DFT results

compound & symmetry & case & functional & remark & result & measured \\
\hline
VMo3 & Fm-3m & - & SG4 & - & near-Fermi-level density of states (DOS, window half-width ≈ 0.2 eV) 0.526 states/eV per atom; mean magnitude of the group velocity on the Fermi surface 6.489 10⁵ m/s; VRH shear modulus G 113.4 GPa; Young's modulus E in the Hill approximation 297.4 GPa; elastic tensor component C$_{11}$ 467.0 GPa; elastic tensor component C$_{12}$ 161.2 GPa & - \\
ilmenite CdTiO$_3$ & - & at 4 GPa & GGA-PBEsol & - & calculated E$_g$ 3.04 eV & CdTiO3 (R-3): band gap = 4.0 eV (film, 151.04 nm, UV-Vis transmission) \\
NbZrInAl & P4mm & - & HSE & - & V/N 19.1 Å3/atom & - \\
Zn$_3$HgS$_2$Se$_2$ & R3m & - & SevenNet-0 (machine-learned potential) & - & ΔE$_f$ -0.58 eV/atom & - \\
In$_2$CS & I$\bar{4}$2d & under uniaxial strain of +1.5% in the [110] direction & r²SCAN & - & electron effective mass 0.09 m_e & - \\
Ca2GeS3 & C2/c & - & r²SCAN & doubtful & electron effective mass 0.62 m_e & - \\
Mn$_5$Hg & Cmmm & - & GGA-PBEsol & - & lowest optical-branch frequency at the BZ center (negative for an imaginary mode) 117.3 cm-1 & - \\
Ag$_7$Ga$_3$ & C2/m & - & SevenNet-0 (machine-learned potential) & without LO-TO splitting & highest phonon wavenumber at q = 0 (without LO–TO splitting) 144 cm-1 & - \\